Within HISS, Mg6ZnSn (Amm2, No. 38) is found to have a cell volume per atom of 21.7 A^3/atom.
ScCo (Pm-3m) was studied in r2SCAN-L, where its cell volume per atom equals 15.3 A^3/atom. When ScCo (Pm-3m) is measured, the volume is 15.55 Å³/atom (diffraction).
ZrSi3Ge4 (R3m) was studied in HSE06, where its cell volume per atom equals 23.1 A^3/atom.
Within r2SCAN, L12 Pt3Ag (Pm-3m) is found to have a cell volume per atom of 15.6 A^3/atom. In experiments on it, the volume is 14.83 Å³/atom (diffraction).
wurtzite BeO (P63mc, No. 186) ((10-10) in-plane biaxial strain of -1%) was studied in rMS-RPBEl, where its cell volume per atom equals 7.0 A^3/atom. Experimentally, unstrained BeO (P63mc) has a volume of 6.90 Å³/atom (diffraction).
Within r2SCAN+D3(BJ), Cd5S2Se2Te (I-4m2) is found to have a cell volume per atom of 28.1 A^3/atom.
CsLi2Sb (Amm2, No. 38) was studied in HSE06, where its cell volume per atom equals 32.8 A^3/atom.
Within HISS, AlB2 (P6/mmm) is found to have a cell volume per atom of 8.3 A^3/atom.